Simulation summary

r2SCAN predicts that LiSc3O4 (space group Pm-3m, no. 221) has a volume of 10.3 Å³ per atom. r2SCAN gives CeThN2 (space group R-3m, no. 166) a volume of 17.1 Å³ per atom. r2SCAN gives TiFe (space group Pm-3m, no. 221) a volume of 12.7 Å³ per atom. Experiment gives it a volume of 13.18 Å³/atom (diffraction). HSE06 gives Bi2MgO6 (space group P42/mnm) a volume of 12.6 Å³ per atom. r2SCAN+rVV10 gives NbNiTe5 (space group Cmcm) a volume of 26.6 Å³ per atom. r2SCAN gives AgCdInS3 (space group Cm, no. 8) a volume of 24.9 Å³ per atom. r2SCAN+rVV10 gives LaAg(IO3)4 (space group Cc) a volume of 15.9 Å³ per atom. r2SCANh predicts that rocksalt ZrN has a volume of 12.0 Å³ per atom. In experiments on it, the volume is 11.99 Å³/atom (diffraction). r2SCAN+rVV10 predicts that Ga2CrTe4 (space group P-3m1, no. 164) has a volume of 29.5 Å³ per atom. r2SCAN gives Sr3Co(CN)3 (space group P63/m) a volume of 17.6 Å³ per atom. r2SCAN predicts that TaFeAs (space group Pnma, no. 62) has a volume of 13.9 Å³ per atom. r2SCAN+U gives TaWO5 (space group C2/c, no. 15) a volume of 12.2 Å³ per atom. r2SCAN predicts that Ti4Nb3Al9 (space group P4/mmm, no. 123) has a volume of 16.2 Å³ per atom. r2SCAN gives Li3Ta12O31 (space group Pm) a volume of 12.8 Å³ per atom. r2SCAN predicts that Ni7RhSi16 (space group Fm-3m) has a volume of 13.2 Å³ per atom. HSE06 predicts that BaPb4Zr2Ti3O15 (space group Pm, no. 6) has a volume of 13.7 Å³ per atom.